AlGa5N4Sb2 (P3m1) | r2SCAN | volume 17 Å³/atom
Pb2FeNbO6 (P4/mmm) | PET-OMat-S (machine-learned potential) | volume 13 Å³/atom
wurtzite GaP (P63mc), +1.5% biaxial strain in the (11-20) plane | GFN1-xTB (tight binding) | volume 23 Å³/atom; vs experiment: unstrained GaP (F-43m): volume 20.24 Å³/atom (diffraction)
Fe2Nb (I4/mmm) | PET-OMat-S (machine-learned potential) | volume 14 Å³/atom
PbB2SiO6 (R-3) | r²SCAN+rVV10 | volume 10 Å³/atom
ZrGeO4 (zirconium germanate) (Cmmm), +1.6% (010) biaxial strain | AM05 | volume 11 Å³/atom; vs experiment: unstrained ZrGeO4 (I41/a): volume 10.41 Å³/atom (diffraction)
Pd3NiRu4P4 (P-43m) | BEEF-vdW | volume 14 Å³/atom
Heusler AlCo2Ti, +3.6% (001) biaxial strain | BLYP | volume 13 Å³/atom
Ti2GaN (R-3m) | rev-vdW-DF2 | volume 13 Å³/atom
Al4Nb2La (I4/mmm) | TPSS | volume 19 Å³/atom
Ni2PtRu3 (P3m1) | HSE06 (remark: doubtful: the cell isn't fully relaxed) | volume 13 Å³/atom
Al3Cu2Ru (P-3m1) | r2SCAN | volume 13 Å³/atom